Computed values

Pb3SnSeTe3 [R3m]
functional: MACE-MPA-0 (machine-learned potential)
modulus of rigidity (Hill average): 18.34 GPa
VRH-averaged elastic modulus E: 47.00 GPa
second-order elastic constant C11: 61.86 GPa
second-order elastic constant C12: 21.89 GPa
second-order elastic constant C13: 26.80 GPa
second-order elastic constant C33: 48.91 GPa

bismuth diselenide (BiSe2) [P-1, no. 2], at 1 GPa
functional: HSE06+D3(BJ)
calculated smallest valence-to-conduction band gap at the same k-point: 0.850 eV

Ca2PdAu3Cd2 [P3m1]
functional: HSEsol+SOC
near-Fermi-level density of states (DOS, window half-width ≈ 0.2 eV): 0.381 states/eV per atom

AlInMgTe4 [I-4, no. 82]
functional: hybrid DFT (HSE06)
calculated smallest valence-to-conduction band gap at the same k-point: 2.412 eV
directionally averaged hole effective mass (harmonic mean): 0.340 m0

GeHf [Immm, no. 71], on the lattice of TaGe
functional: DFT (r2SCAN)
mean nearest-neighbour (NN) spacing: 2.577 Å
mean bond length between the Hf site and its 6 nearest neighbours: 2.679 Å

vanadium(IV) oxide (VO2) [Fm-3m, no. 225], on the lattice of WO2
functional: DFT (r2SCAN)
net spin moment: 0.33 μ_B/atom

Hf2ZrWNi2Si6 [Cm]
functional: DFT (PBEsol)
enthalpy of formation: -0.50 eV atom⁻¹

B-ditantalum pentoxide [C2/c, no. 15], -1.5% uniaxial strain along [100]
functional: AK13
calculated smallest valence-to-conduction band gap at the same k-point: 3.952 eV
lab value: unstrained Ta2O5 (Amm2): band gap 4.0 eV (powder, diffuse reflectance)

Al2As5B4P [Cm, no. 8]
functional: DFT (PBEsol)
calculated smallest valence-to-conduction band gap at the same k-point: 0.571 eV

CrAl3 [I4/mmm]
functional: DFT (r2SCAN)
net spin moment: 0.00 μ_B/atom

BiCa2OPSr2 [I4mm, no. 107]
functional: LAK
calculated smallest valence-to-conduction band gap at the same k-point: 1.226 eV

selenium monosulfide (SeS) [P1, no. 1], at 6 GPa
functional: rev-vdW-DF2
remark: doubtful: it relaxed to a cell whose proportions differ from the given one's by over 8%
directionally averaged hole effective mass (harmonic mean): 0.188 m0

Hf2Si4TaV [Pmmm, no. 47]
functional: PET-OMAD-S (machine-learned potential)
enthalpy of formation: -0.39 eV atom⁻¹

C6TiW3Zr2 [P4mm, no. 99], +1% biaxial strain in the (100) plane
functional: vdW-DF
near-Fermi-level density of states (DOS, window half-width ≈ 0.4 eV): 0.386 states/eV per atom

Ag2Cu2Ni3 [C2/m, no. 12], on the lattice of Pd3Ag2Cu2
functional: DFT (r2SCAN)
near-Fermi-level density of states (DOS, window half-width ≈ 0.2 eV): 0.671 states/eV per atom
spin polarisation of the electronic states near the Fermi level: -49.25 %
maximum atom-resolved spin moment: 0.721 Bohr magnetons

La3RhSn2Zn3 [P-62m, no. 189]
functional: PET-MAD-S 1.6 (machine-learned potential)
cell volume per atom: 24.2 Å³ per atom

IrLiSnTi [F-43m, no. 216]
functional: DFT (LDA)
remark: without LO-TO splitting
maximum zone-center phonon frequency (no LO-TO splitting): 413 cm-1

M'-type yttrium orthotantalate, +1.2% shear strain between [010] and [001]
functional: MGGAC
calculated smallest valence-to-conduction band gap at the same k-point: 5.155 eV
lab value: unstrained YTaO4 (C2/c): band gap 5.0 eV (transmittance)

CdGa4P4Se [R3m]
functional: PET-OMAD-S (machine-learned potential)
bulk modulus: 72 GPa

Hg2Tl4SeS [P2/m]
functional: DFT (r2SCAN)
cell volume per atom: 32.1 Å³ per atom

GaSiTi2 [P6_3/mmc, no. 194]
functional: DFT (r2SCAN)
volumetric mass density: 4.675 g/cc
mean nearest-neighbour (NN) spacing: 2.546 Å
cell parameter a: 3.409 Å
lattice constant c: 13.66 Å
mean bond length between the Ti site and its 6 nearest neighbours: 2.610 Å

Cl4Li2Mn [I-4, no. 82]
functional: sX-LDA
calculated Eg: 5.53 eV

CLi2P2 [I4/mmm, no. 139]
functional: AM05
remark: doubtful
conduction-band effective mass: 0.33 m0

AlNb2Rh2Sb [I-42d, no. 122]
functional: hybrid DFT (HSE06)
cell volume per atom: 18.4 Å³ per atom